{"compound": "hexagonal CdSe", "expt.": "volume 28.05 Å³/atom (diffraction)", "method": "PBEsol+D3", "cell volume per atom [Å³ per atom]": 27.6}
{"compound": "RuCoNiGe6", "space_group": "Imm2", "method": "SevenNet-l3i5 (machine-learned potential)", "cell volume per atom [Å³ per atom]": 15.8}
{"compound": "anti-CdI2-type Ti2O", "method": "GGA-PBE", "cell volume per atom [Å³ per atom]": 12.3}
{"compound": "TiSi4C5", "space_group": "Cm", "method": "GFN1-xTB (tight binding)", "cell volume per atom [Å³ per atom]": 11.3}